First-principles data

Q: What does DFT (PBEsol) give for NpAsTe (space group No. 129) (+3% [001] uniaxial strain, lateral dimensions fixed)?
A: The mean nearest-neighbor separation is 2.982 Å, the minimum first-shell coordination distance d_min of As is 2.867 Å and the maximum first-shell bond length around arsenic is 3.005 Å.

Task: estimate the WC result for cadmium tin arsenide (space group No. 40).
Answer: density of states within about 0.4 eV of the Fermi energy 0.136 states/eV per atom

Q: What does GW (G₀W₀@PBEsol) give for SnGeSe2 (space group No. 31) (+1% uniaxial strain parallel to [100])?
A: The computed band gap is 0.8 eV.

Q: What does DFT (PBEsol) give for InGaAl2O6 (space group No. 8)?
A: The atomic volume is 10 Å³/atom.

Task: estimate the PBEsol0 result for TiSn3S8 (space group No. 166) ((11-20) in-plane biaxial strain of +2%).
Answer: computed minimum direct band gap 2.023 eV

Task: estimate the HSE06+D3(BJ) result for In2AlGaSe6 (space group No. 160).
Answer: computed band gap 1.4 eV

Q: What does HSE06 hybrid DFT give for AgCO3 (space group No. 167) (+3% biaxial strain in (0001), no Poisson relaxation)?
A: The computed band gap is 0.0 eV.

Task: estimate the PBEsol+D3+SOC result for AuLi2 (space group No. 71).
Answer: density of states within about 0.2 eV of the Fermi energy 0.252 states/eV per atom and ⟨vF⟩ 7.967 10⁵ m/s

Task: estimate the r2SCAN meta-GGA result for RuNi2Al3 (space group No. 123).
Answer: density of states within about 0.2 eV of the Fermi energy 0.337 states/eV per atom

Task: estimate the DFT (PBEsol) result for UCu2Ge2 (space group No. 129).
Answer: heat of formation -0.1 eV per atom

Task: estimate the DFT-LDA result for Ca4AsSe2Cl (space group No. 139).
Answer: bulk modulus 53 GPa

Q: What does r2SCAN+D3(BJ) give for W4S3Se5 (space group No. 6) ((001) in-plane biaxial strain of +1.6%)?
A: The lattice parameter a is 5.716 Å, the unit-cell parameter b is 3.301 Å, the lattice constant c is 12.75 Å, the calculated density is 8.466 g/cm^3, the mean nearest-neighbor separation is 2.469 Å and the minimum first-shell coordination distance d_min of Se is 2.532 Å.

Q: What does PET-OMat-S (machine-learned potential) give for BaMoSe3 (space group No. 194)?
A: The elastic stiffness c44 is 4.23 GPa and the ν (Hill average) is 0.385.

Q: What does TASK give for BiPTe2S4 (space group No. 1) (at 8 GPa)?
A: The computed band gap is 0.0 eV.

Q: What does MACE-MPA-0 (machine-learned potential) give for Zr2SiC (space group P63/mmc)?
A: The atomic volume is 16 Å³/atom.

Q: What does SCAN+rVV10 give for CoPt (space group No. 123) (lattice fixed to that of RuPt)?
A: The density of states within about 0.2 eV of the Fermi energy is 0.799 states/eV per atom, the ⟨vF⟩ is 4.505 10⁵ m/s, the spin polarisation in the vicinity of the Fermi level is -61.26 % and the largest atomic spin magnetic moment is 2.232 Bohr magnetons.
As measured, CoPt (P4/mmm) has an ordered moment of 1.7 μB (for Co, on a powder).

Task: estimate the SOGGA result for Ir5GaAl4 (space group No. 123) (lattice fixed to that of Co5GaAl4).
Answer: density of states within about 0.2 eV of the Fermi energy 0.198 states/eV per atom

Q: What does PET-OMat-S (machine-learned potential) give for BaMg2Au3 (space group No. 123)?
A: The min. optical phonon freq. at Γ (imag. as negative) is 42.26 1/cm.

Q: What does mBJ give for BaCa3O12 (space group No. 5)?
A: The average electron effective mass is 2.13 m₀.

Task: estimate the MACE-MPA-0 (machine-learned potential) result for Ag3PSe4 (space group No. 215).
Answer: heat of formation -0.1 eV per atom

Task: estimate the r2SCAN meta-GGA result for FePt5 (space group No. 65) (magnetic ordering: ferromagnetic).
Answer: density of states within about 0.4 eV of the Fermi energy 0.764 states/eV per atom, spin polarisation in the vicinity of the Fermi level -16.74 % and largest atomic spin magnetic moment 3.489 Bohr magnetons

Task: estimate the HSE06 hybrid DFT result for kesterite CZTS (at 16 GPa).
Answer: computed band gap 1.9 eV

Q: What does rVV10 give for ZnSnO2 (space group Imma)?
A: The atomic volume is 18 Å³/atom.

Q: What does DFT (PBEsol) give for MoPd3Si2 (space group No. 123)?
A: The min. optical phonon freq. at Γ (imag. as negative) is 55.17 1/cm.